Simulation summary

Crystal; Symmetry; System; Theory; Remark; Result; measured
La3Al15Ge5O37; Cc; -; PBEsol; doubtful: the cell isn't fully relaxed; "direction-averaged hole mass mh (harmonic mean) 3.441 m₀; Voigt–Reuss–Hill shear modulus 57.72 GPa; Young's modulus (Voigt–Reuss–Hill average) 150.2 GPa; Poisson's ratio (Voigt–Reuss–Hill average) 0.301; longitudinal wave velocity of the polycrystalline aggregate 6.512 km/s"; -
KScSiSe2S2; P21; -; mBJ; -; direction-averaged hole mass mh (harmonic mean) 1.600 m₀; -
C6H16Al2Cl4N2; P-1; at p = 0.5 GPa; TASK; -; direction-averaged hole mass mh (harmonic mean) 3.176 m₀; -
ScSb3Se4Te2; -; atomically thin sheet, in-plane uniaxial ε = +1%, ⊥ shortest lattice translation; r2SCAN; -; "direction-averaged hole mass mh (harmonic mean) 0.683 m₀; energy relative to the unstrained structure 0.474 meV/atom; uniaxial membrane stress (negative in compression) 0.571 N/m"; -
cinnabar-type HgO; -; biaxially strained by +1.5% in the (10-10) plane; r2SCAN+D3(BJ); doubtful; direction-averaged hole mass mh (harmonic mean) 1.596 m₀; -
CSe2; P42/mnm; shear strain of +2.25% between the [110] and [001] directions; LAK; doubtful; direction-averaged hole mass mh (harmonic mean) 0.935 m₀; -
InSn2TaO6; Fm-3m; -; PBEsol; -; "direction-averaged hole mass mh (harmonic mean) 0.430 m₀; median optical transition energy E_med 5.011 eV"; -
orthorhombic GeS; -; shear strain of +5.4% between the [100] and [010] directions; optB88-vdW; -; direction-averaged hole mass mh (harmonic mean) 1.029 m₀; unstrained GeS (orthorhombic layered, Pnma): hole mass 1.59 m_e (along b, 77 K, ARPES)